Computed values

PBE gives Ga3PAs2 [P63mc] (+0.8% biaxial strain in the (10-10) plane) a calculated lowest direct bandgap of 0.341 eV.
HSE06@PBE gives indium monoselenide [Pnnm] a calculated lowest direct bandgap of 1.798 eV. Measurements on InSe (rhombohedral, R3m) find a smallest direct gap of 1.35 eV.
LDA gives WSTe [P-6m2] (remark: doubtful: the gap is so narrow that the bands may be crossed or inverted) a calculated lowest direct bandgap of 0.287 eV.
revTPSS gives In4TeSeS2 [P3m1] (+1.5% biaxial strain in the (0001) plane, other dimensions held) a calculated lowest direct bandgap of 0.312 eV.
SCAN predicts that strontium aluminum tantalate [P4/mmm] has a calculated lowest direct bandgap of 1.991 eV.
optB88-vdW predicts that GaAlO<sub>3</sub> (gallium aluminum oxide) [Imma] has a calculated lowest direct bandgap of 1.962 eV. Experimentally, GaAlO3 (alloy, R-3c) has a band gap of 6.45 eV (film, XPS energy-loss onset).
GLLB-SC predicts that Ga<sub>3</sub>AlP<sub>4</sub> (gallium aluminum phosphide) [Pmm2] (uniaxially strained by -3% along [001]) has a calculated lowest direct bandgap of 2.314 eV.
HSE06@PBE gives mercury thiogallate [Ama2] (+2.4% isotropic strain within the (001) plane) a calculated lowest direct bandgap of 1.581 eV. Measurements on unstrained HgGa2S4 (thiogallate, I-4) find a smallest direct gap of 2.84 eV (300 K, optical).
HSE06 gives rubidium tin iodide [Pm-3m] a calculated lowest direct bandgap of 0.683 eV.
GFN1-xTB (tight binding) predicts that ZrMoS<sub>4</sub> (zirconium molybdenum sulfide) [P-6m2] (remark: doubtful: it relaxed to a cell whose proportions differ from the given one's by over 8%) has a calculated lowest direct bandgap of 0.780 eV.
PBE gives MgZnTe<sub>2</sub> (magnesium zinc telluride) [R3m] (uniaxially strained by -1% along [11-20]) a calculated lowest direct bandgap of 1.381 eV.
LDA predicts that Ga4Al2SbPAs4 [C2] (-2% biaxial strain in the (001) plane) has a calculated lowest direct bandgap of 0.495 eV.